Calculated properties

NbSi2C3 (space group I-4m2) | MS1 | V/N 11.7 Å3/atom
Co1 K1 O2 (space group No. 129), ε_biax = -2% in the (001) plane | r2SCAN+rVV10 (remark: not the ground state) | V/N 13.8 Å3/atom; vs lab value: unstrained Co1 K1 O2 (P4/nmm): volume 14.36 Å³/atom (diffraction)
C1 Hf3 N3 Zr1 (space group No. 38) | PET-OMAD-S (machine-learned potential) | V/N 11.7 Å3/atom
Cl1 Cs1 F2 (space group No. 166) | DFT-r2SCAN | V/N 29.6 Å3/atom
Al2 N1 P1 (space group No. 115) | PET-OMat-S (machine-learned potential) | V/N 15.0 Å3/atom
Al4 As1 N1 P2 (space group No. 25) | TM | V/N 17.6 Å3/atom
A15 Nb3Ir, ε_biax = -0.5% in the (001) plane | vdW-DF3-opt1 | V/N 16.7 Å3/atom; vs lab value: unstrained Nb3Ir (Pm-3n): volume 16.92 Å³/atom (diffraction)
In3Al4SbAs6 (space group Cm) | DFT-r2SCAN | V/N 25.9 Å3/atom
Ba2LaTaO6 (space group R-3) | DFT (LDA) | V/N 15.5 Å3/atom
Hf1 In2 Zn1 (space group No. 12) | r2SCAN+D3(BJ)-ATM+SOC | V/N 19.4 Å3/atom
ordered Mg0.25Zn0.75S (space group No. 215), ε_biax = -3% in the (001) plane | PET-MAD-S 1.6 (machine-learned potential) | V/N 19.8 Å3/atom
ordered Mg0.25Cd0.25Hg0.5Se (space group No. 121) | DFT-PBEsol | V/N 28.1 Å3/atom
In2GaNAs2 (space group P3m1) | DFT (LDA) | V/N 21.3 Å3/atom
Ba1 N3 V1 (space group No. 63) | DFT-HSE06 | V/N 15.4 Å3/atom
In3 S2 (space group No. 166) | DFT-r2SCAN | V/N 24.8 Å3/atom
As1 In6 P3 Sb2 (space group No. 156) | r2SCAN+D3(BJ)-ATM+SOC | V/N 28.8 Å3/atom